Simulation summary

Task: estimate the GGA-PBEsol result for the (10-10) surface of Ta2OsAl3 (P63/mmc).
Answer: workfunction 4.12 eV

Q: What does HSE06 hybrid DFT give for gamma-Mg₂GeO₄?
A: The average volume per atom is 10.0 Å3/atom.
When it is measured, the volume is 10.01 Å³/atom (diffraction).

Task: estimate the r2SCAN meta-GGA result for NaHf(CN₂)N (Cmme, #67).
Answer: ρ_calc 4.25 g/cm^3, energy relative to competing phases 231 meV per atom and cohesive energy E_c 5.69 eV atom⁻¹

Q: What does r²SCAN+U give for ZnMn₂O₃ (Imm2, #44)?
A: The maximum atomic magnetic moment μ_max is 3.99 μ_B, the J_s is 0.00 T and the FM stabilisation energy against the most favourable competing order is -125 meV per magnetic atom.

Q: What does HSEsol give for MgAl₄Te₇ (C2, #5)?
A: The ε_inf is 6.81, the min. optical phonon freq. (Γ point) is 47 cm^-1 and the highest Γ-point phonon frequency including LO–TO splitting is 362 cm^-1.

Task: estimate the DFT-LDA result for NiPd₄In₅ (P4/mmm, #123) (compare: mixture).
Answer: LDA equilibrium volume 16.16 Å3/atom and energy of formation ΔE_f (DFT-LDA) -0.460 eV atom⁻¹

Task: estimate the r²SCAN+rVV10 result for Sc₃Se₄ (Cmmm, #65).
Answer: ρ_calc 4.77 g/cm^3, energy relative to competing phases -10 meV per atom, cohesive energy E_c 5.33 eV atom⁻¹ and DOS at the Fermi level 0.29 per eV per atom

Task: estimate the GGA-PBEsol result for La8Mg (I4/mmm).
Answer: average volume per atom 32.8 Å3/atom